Calculated properties

Task: estimate the vdW-DF-cx result for CCoO3 [R-3c].
Answer: lattice constant a 4.641 Å and lattice constant c 14.679 Å
When CCoO3 (R-3c) is measured, a = 4.658, c = 14.958 Å (diffraction).

Q: What does rev-vdW-DF2 give for cubic CaO3Ti?
A: The formation energy is -3.30 eV per atom.
In the lab, CaO3Ti (Pnma) shows a formation enthalpy of -1658.5 kJ/mol (298 K).

Q: What does r²SCAN+D4 give for crednerite CuMnO2?
A: The lattice constant a is 5.595 Å, the lattice constant b is 2.871 Å, the lattice constant c is 5.863 Å and the cell angle β is 103.97 degrees.
As measured, it has a = 5.592, b = 2.883, c = 5.892 Å (on the paper's own axes).

Q: What does vdW-DF3-opt2 give for Co2Si [Pnma]?
A: The formation energy is -0.45 eV per atom.
Measurements on Co2Si (Pnma) find a formation enthalpy of -115.9 kJ/mol (298 K).

Q: What does BEEF-vdW give for MoO7SeZn2 [P21]?
A: The formation energy is -1.50 eV per atom.

Task: estimate the mBJ result for trigonal Te (structure from r2SCAN with the rVV10 vdW correction).
Answer: computed band gap 0.37 eV
When it is measured, the band gap is 0.32 eV (298 K).

Task: estimate the HSE06 result for hexagonal GePd2.
Answer: lattice constant a 6.688 Å and lattice constant c 3.464 Å
As measured, GePd2 (P-62m) has a = 6.712, c = 3.408 Å (Fe2P type).

Task: estimate the PBEsol result for antifluorite GeMg2.
Answer: volume 21.5 Å³ per atom

Q: What does r²SCAN0 give for cubic O2Zr [Fm-3m]?
A: The volume is 10.8 Å³ per atom.
In experiments on O2Zr (Fm-3m), the volume is 11.34 Å³/atom (diffraction).

Q: What does r²SCAN0 give for CaMgSi [Pnma]?
A: The computed least direct gap is 1.02 eV.
Experimentally, it has a band gap of 0.26 eV (photoemission).

Q: What does r²SCANh give for orthorhombic Ba2O4Si?
A: The computed band gap is 6.25 eV.

Task: estimate the PBE+D3 result for S3Zr [P21/m] (remark: without LO-TO splitting).
Answer: highest zone-center phonon 514 cm⁻¹
In experiments on it, the highest zone-centre phonon is 529 cm⁻¹ (298 K, Ag mode, Raman).

Task: estimate the DD-RSH-CAM with spin-orbit coupling result for CaWO4 [I41/a] (on the r2SCAN structure).
Answer: computed band gap 7.30 eV

Task: estimate the RPBE result for GeS3Sn [P21/c] (remark: it relaxed far from the starting structure).
Answer: formation energy -0.38 eV per atom

Q: What does revPBE give for akimotoite (MgO3Si) [R-3]?
A: The elastic constant C33 is 320 GPa, the elastic constant C44 is 85.3 GPa and the elastic constant C66 is 134 GPa.
Measurements on it find a C33 of 382 GPa (ilmenite structure, 298 K), a C44 of 106 GPa (ilmenite, single crystal) and a C66 of 152 GPa (ilmenite, single crystal).

Q: What does HSE06+D3 give for rock salt FK?
A: The lattice constant a is 5.267 Å.
In the lab, FK (Fm-3m) shows a = 5.347 Å (298 K).

Task: estimate the PBEsol result for Cu3Au-type Pd3Sn.
Answer: volume 15.7 Å³ per atom
In the lab, it shows a volume of 15.61 Å³/atom (diffraction).

Task: estimate the RPBE result for InP (remark: of the electrons alone, at long wavelengths).
Answer: refractive index 3.44 and birefringence 0.000
Experiment gives it a refractive index of 3.1 (298 K).

Q: What does r²SCANh give for scheelite-type MoO4Sr [I41/a]?
A: The volume is 14.5 Å³ per atom.
In experiments on it, the volume is 14.64 Å³/atom (298 K, diffraction).

Task: estimate the HSE06+D3 result for orthorhombic OsB2 [Pmmn].
Answer: bulk modulus 358 GPa
Experiment gives it a bulk modulus of 365 GPa (X-ray diffraction under pressure).

Task: estimate the LDA result for BaLa2O5Zn [I4/mcm].
Answer: lattice constant a 6.774 Å and lattice constant c 11.383 Å
As measured, it has a = 6.909, c = 11.591 Å (diffraction).

Q: What does vdW-DF-cx give for cubic O3Y2?
A: The lattice constant a is 10.572 Å.
Experimentally, it has a = 10.61 Å (cubic bixbyite, ceramic, 300 K, XRD).

Q: What does r²SCAN0 give for half-Heusler CdLiP (using the r²SCAN-relaxed structure)?
A: The computed band gap is 2.28 eV.
In experiments on CdLiP (F-43m), the band gap is 1.3 eV (half-Heusler).

Q: What does PBE0 give for BaCrO4 [Pnma] (using the r²SCAN-relaxed structure)?
A: The computed band gap is 5.16 eV.
In experiments on it, the band gap is 2.63 eV.